## Pb2GeTa4O13 (P2_1, no. 4)
r²SCAN results
volume: 14.7 Å³/atom

## AlAgNa2As2 (Ibam, no. 72)
HSE results
theoretical least direct gap: 1.10 eV
density: 4.30 g/cm³
energy above competing phases: -32 meV/atom

## ScSbB2O6 (R-3, no. 148)
G0W0 from r2SCAN (with r2SCAN's spin-orbit coupling added) results
theoretical least direct gap by G0W0 with spin-orbit coupling: 5.21 eV
theoretical excess of the least direct gap over the band gap by G0W0 with spin-orbit coupling: 0.13 eV

## Lu2O3 (Ia-3)
r²SCAN results
density: 9.51 g/cm³
energy above competing phases: -601 meV/atom
cohesive energy: 7.30 eV/atom
measured: density = 9.426 g/cm³ (bixbyite)

## vanadium pentoxide (V2O5) (Cc, no. 9)
r2SCAN+U results
density: 3.21 g/cm³
energy above competing phases: 15 meV/atom
measured: V2O5 (Pmmn): density = 3.357 g/cm³

## nitrogen trifluoride (NF3) (P6_3mc, no. 186)
HSE06+D3 results
theoretical band gap: 9.29 eV

## Al6NbZr (Fm-3m, no. 225)
r²SCAN results
shear modulus: 77 GPa
Young's modulus: 191 GPa

## lead tellurite (PbTeO3) (P4_1, no. 76)
r²SCAN results
bulk modulus: 29 GPa

## CaPbLuTaO6 (P21), (100) surface
r²SCAN results
surface energy: 1.11 J/m2

## (102) W2Nb surface (I4/mmm, no. 139)
r²SCAN results
work function: 4.42 eV

## beta-NaFeO2-type zinc germanium nitride, temperature: 300
Boltzmann equation in r2SCAN results
mean lattice thermal conductivity at 300 K by the Boltzmann equation in r2SCAN: 63.74 W/(m K)
lattice thermal conductivity in r2SCAN at 300 K in the worst direction: 61.7 W/(m K)
ratio of the best direction's lattice thermal conductivity to the worst's at 300 K by the Boltzmann equation in r2SCAN: 1.08
mean width of the phonons, as a share of their frequency, at 300 K by the Boltzmann equation in r2SCAN: 0.72 %
share of the lattice thermal conductivity that is tunnelling between modes at 300 K by the Boltzmann equation in r2SCAN: 0.32 %

## ZnCuScP2 (P3m1, no. 156), temperature: 300
Boltzmann equation in the hybrid HSE06 results
mean lattice thermal conductivity at 300 K by the Boltzmann equation in HSE06: 4.24 W/(m K)
lattice thermal conductivity in its worst direction at 300 K by the Boltzmann equation in HSE06: 3.06 W/(m K)
ratio of the best direction's lattice thermal conductivity to the worst's at 300 K by the Boltzmann equation in HSE06: 1.58
mean width of the phonons, as a share of their frequency, at 300 K by the Boltzmann equation in HSE06: 2.26 %
share of the lattice thermal conductivity that is tunnelling between modes at 300 K by the Boltzmann equation in HSE06: 3.12 %

## InPdZrLi (F-43m, no. 216), temperature: 300, mass of: Zr, mass: 178.5
Boltzmann equation in r2SCAN, with Zr's mass set to 178.5 results
mean lattice thermal conductivity at 300 K by the Boltzmann equation in r2SCAN, with one element's mass changed: 10.89 W/(m K)
lattice thermal conductivity in its best direction at 300 K by the Boltzmann equation in r2SCAN, with one element's mass changed: 10.89 W/(m K)
lattice thermal conductivity in its worst direction at 300 K by the Boltzmann equation in r2SCAN, with one element's mass changed: 10.89 W/(m K)
ratio of the best direction's lattice thermal conductivity to the worst's at 300 K by the Boltzmann equation in r2SCAN, with one element's mass changed: 1.00
mean lattice thermal conductivity with one isotope of each element at 300 K by the Boltzmann equation in r2SCAN, with one element's mass changed: 12.02 W/(m K)
mean width of the phonons, as a share of their frequency, at 300 K by the Boltzmann equation in r2SCAN, with one element's mass changed: 0.51 %

## Na2S7 (Pbcn, no. 60)
HSE results
theoretical band gap: 2.33 eV

## MgNiGe (P4/nmm)
r²SCAN results
phonon-limited resistivity at 300 K: 16.8 μΩ cm

## Ba2NiTiO5 (P4/mmm)
HSE results
theoretical least direct gap: 3.20 eV
theoretical band gap with spin-orbit coupling: 3.19 eV

## Li4MgZr15N20 (P4/m)
r²SCAN results
bulk modulus: 241 GPa

## Ni3LiO4 (Pm-3m, no. 221)
r2SCAN+U results
formation energy: -1.31 eV/atom

## ordered Cd0.8Zn0.2Te (R3m, no. 160)
strained cells' levels (r2SCAN, without spin-orbit coupling) results
electrons' deformation potential: 5.2 eV

## Pd2PbBi4 (I4/mmm)
linear response in PBEsol results
electron-phonon coupling λ: 0.95

## (011) Sn2PdRhLa surface (P2_1/m, no. 11)
r²SCAN results
work function: 3.23 eV

## TiZr2O3 (P-62m, no. 189)
Meep, on r2SCAN+U with the gap of HSE06 results
wire grid's extinction ratio at 365 nm: 25.1 dB
wire grid's transmittance at 365 nm: 65 %

## InGeTe2 (P4/mmm, no. 123)
r²SCAN results
bulk modulus: 48 GPa

## iridium diboride (IrB2) (Pmmn, no. 59)
HSE results
density: 12.60 g/cm³

## Mg2OSe (Pmmn, no. 59)
r²SCAN results
net magnetic moment: 0.00 μB/atom

## Pt3Sr2O8 (C2/m, no. 12), temperature: 300
Boltzmann equation in PET-MAD, on a structure that the potential relaxed and DFT didn't results
share of the lattice thermal conductivity that is tunnelling between modes at 300 K by the Boltzmann equation in a learned potential: 1.51 %
share of the heat-carrying phonons' scattering that is by four-phonon collisions at 300 K by the Boltzmann equation in a learned potential: 4.4 %
free path beyond which half of the heat is carried at 300 K by the Boltzmann equation in a learned potential: 65.7 nm
lattice thermal conductivity along a at 300 K by the Boltzmann equation in a learned potential: 6.76 W/(m K)
lattice thermal conductivity along b at 300 K by the Boltzmann equation in a learned potential: 11.68 W/(m K)
lattice thermal conductivity along c at 300 K by the Boltzmann equation in a learned potential: 12.03 W/(m K)

## zinc oxide (ZnO) (Pnma, no. 62)
HSE results
theoretical band gap: 2.61 eV
measured: ZnO (wurtzite, P63mc): band gap = 3.38 eV

## WTi3O (P4/mmm, no. 123)
r²SCAN results
density: 8.22 g/cm³
energy above competing phases: 90 meV/atom
cohesive energy: 6.12 eV/atom
states at Fermi level: 0.81 per eV per atom

## Sn17Ge2 (P1, no. 1)
HSE results
theoretical band gap: 0.22 eV

## W3V2O14 (P2_1/c, no. 14)
r2SCAN+U results
formation energy: -2.21 eV/atom

## HfNiGe (F-43m)
r²SCAN results
net magnetic moment: 0.00 μB/atom

## InZnLiAsP (Pmm2, no. 25)
r2SCAN, without spin-orbit coupling, averaged at 300 K results
mean hole mass: 0.25 mₑ